Calculated properties

Ba2Si5N8 [Pmn21] by r2SCAN meta-GGA -> V/N 12.6 Å^3/atom
Al2Mo3O12 [Ia-3d] by r2SCAN meta-GGA -> V/N 14.0 Å^3/atom
MnRuSn [Pnma] by r2SCAN meta-GGA -> V/N 16.4 Å^3/atom
tetragonal Be2Zn3S5 [I-4m2] by HSE06 hybrid DFT -> V/N 17.6 Å^3/atom
monoclinic Zr2TeO6 [P2_1/c] by r²SCAN+D4 -> V/N 12.6 Å^3/atom
tetragonal LiInS2 (lithium thioindate) [I4_1/amd] by r2SCAN meta-GGA -> V/N 19.0 Å^3/atom; vs measured: LiInS2 (Pna21): volume = 22.43 Å³/atom (diffraction)
monoclinic U2Pa2C3 [C2/m] by r2SCAN meta-GGA -> V/N 17.3 Å^3/atom
trigonal CaMnC2O6 [P-3] by r²SCAN+U -> V/N 12.6 Å^3/atom
orthorhombic GaLaN2 [Pbca] by r2SCAN meta-GGA -> V/N 14.7 Å^3/atom
cubic SnRa2 [Fm-3m] by r2SCAN meta-GGA -> V/N 54.0 Å^3/atom
trigonal Si3H4 [P3] by r2SCAN meta-GGA -> V/N 14.3 Å^3/atom
orthorhombic Ti3O4F4 [C222] by r²SCAN+U -> V/N 12.3 Å^3/atom
orthorhombic ordered ZnSb0.5As0.5 [P2_12_12_1] by r²SCAN+rVV10 -> V/N 21.6 Å^3/atom
hexagonal NbTi2C2N [P6_3/mmc] by DFT (PBEsol) -> V/N 10.1 Å^3/atom
W3TeSe4S [Cm] by r²SCAN+rVV10 -> V/N 21.3 Å^3/atom
orthorhombic Ti2HgCaO6 [Pmn2_1] by r2SCAN meta-GGA -> V/N 11.4 Å^3/atom
trigonal Be2ScC2 [P-3m1] by optB86b-vdW -> V/N 9.1 Å^3/atom
hexagonal BaSnO3 (barium stannate) [P6_3/mmc] by HSE06 hybrid DFT -> V/N 15.0 Å^3/atom; vs measured: BaSnO3 (Pm-3m): volume = 13.87 Å³/atom (diffraction)
MgMnF4 [P21/c] by r²SCAN+U -> V/N 12.0 Å^3/atom
orthorhombic ZnAs2 (zinc diarsenide) [Pna2_1] by r2SCAN meta-GGA -> V/N 23.3 Å^3/atom; vs measured: ZnAs2 (P21/c): volume = 23.29 Å³/atom (diffraction)
tetragonal Au2Ag3Fe3 [P4/mmm] by r2SCAN meta-GGA -> V/N 15.4 Å^3/atom
monoclinic Zn3CaSb8O16 [P2] by r²SCAN+rVV10 -> V/N 15.5 Å^3/atom
monoclinic TiCoN2 [C2/m] by r2SCAN meta-GGA -> V/N 9.0 Å^3/atom
tetragonal indium monotelluride by r2SCAN meta-GGA -> V/N 33.3 Å^3/atom; vs measured: InTe (Fm-3m): volume = 29.22 Å³/atom (diffraction)